Formula & Symmetry & System & experiment & Theory & Result \\
\hline
Co3NiCu3Zn & P-6m2 & - & - & LDA (VWN) & near-Fermi-level density of states (DOS, window half-width ≈ 0.2 eV) 0.871 states/eV per atom; spin polarisation of the electronic states near the Fermi level -54.07 %; largest local magnetic moment (spin contribution) 1.461 μ_B \\
rhombohedral NiPt & R$\bar{3}$m & +2% equibiaxial strain in (0001), other strain components zero & unstrained Ni0.5Pt0.5 (alloy, Fm-3m): ordered moment = 0.28 μB (for Ni, magnetic diffuse neutron scattering) & DFT (LDA) & near-Fermi-level density of states (DOS, window half-width ≈ 0.2 eV) 1.706 states/eV per atom; ⟨v$_{F}$⟩ 2.950 10⁵ m/s; spin polarisation of the electronic states near the Fermi level -66.97 %; largest local magnetic moment (spin contribution) 0.780 μ_B \\